First-principles data

Compound	Space group	Case	Theory	Result	experimental value
La2Te3	P-4m2	spin polarisation off	r²SCAN+rVV10	calculated minimum direct energy gap 0.50 eV	La2Te3 (I-43d): band gap 1.4 eV
MgInAsTe	Pmn2_1	-	r²SCAN+rVV10	calculated band gap 1.29 eV	-
Mg4V7Tc5O24	R3	-	r²SCAN	formation energy per atom -2.34 eV/atom	-
NiAs-type PdSb	-	-	r²SCAN+rVV10	average volume per atom 20.4 Å³/atom	volume 20.10 Å³/atom (diffraction)